cubic Mg<sub>2</sub>SiO<sub>4</sub> [Fd-3m]
functional: PBEsol
remark: doubtful
orientationally averaged effective hole mass (harmonic average): 2.747 m0

Cd3B2O6 [P-1], neutral O vacancy (site 2 of 6), 44-atom cell, from the pure elements
functional: r2SCAN
ΔE<sub>f</sub>: 5.0 eV

cubic NbNi<sub>3</sub>Se<sub>4</sub> [P-43m], platinum-for-nickel substitution (Pt<sub>Ni</sub>), 1-in-12 replacement
functional: PBEsol
density of states within about 0.4 eV of the Fermi energy: 0.842 states/eV per atom
total spin moment m<sub>s</sub> of the cell: 0.000 Bohr magnetons
maximum local spin moment: 0.000 Bohr magnetons

tetragonal Cu<sub>2</sub>PS<sub>4</sub> [I-42m]
functional: PBEsol
elastic stiffness constant C<sub>33</sub>: 75.47 GPa
elastic stiffness constant C<sub>44</sub>: 29.49 GPa
Voigt-Reuss-Hill Poisson ratio ν<sub>VRH</sub>: 0.343
longitudinal wave velocity of the polycrystalline aggregate: 4.339 km/s
polycrystalline transverse sound velocity: 2.119 km/s
elastic Debye temperature θ<sub>D</sub>: 267.6 K

monoclinic ZnGePAs(010) surface [Cc], 15.7 Å thick
functional: r2SCAN
computed energy gap: 0.7 eV

monoclinic ordered In<sub>0.5</sub>Al<sub>0.5</sub>P [Cm], neutral missing indium atom (v<sub>In</sub>) (site 3 of 3), periodic cell with 36 atoms
functional: LDA
computed maximum gap around the Fermi energy: 0.559 eV
computed energy separation between the highest filled and lowest empty states: 0.000 eV
lab value: In0.5Al0.5P (zincblende random alloy, F-43m): smallest direct gap = 2.6 eV (film, low-temperature optical absorption)

tetragonal SrMg<sub>4</sub>Pd<sub>2</sub> [P4<sub>2</sub>/mnm], nickel-for-palladium substitution (Ni<sub>Pd</sub>), 1-in-8 replacement
functional: r2SCAN
energy of substitution: 1.6 eV

tetragonal LaRh<sub>2</sub>GaGe [I4mm], tin-for-gallium substitution (Sn<sub>Ga</sub>), 1-in-5 replacement
functional: r2SCAN
a: 4.256 Å
c-axis lattice parameter: 10.56 Å
mean dopant–neighbour distance over the 5 closest atoms: 2.636 Å
volumetric strain based on volume per atom: 1.760 %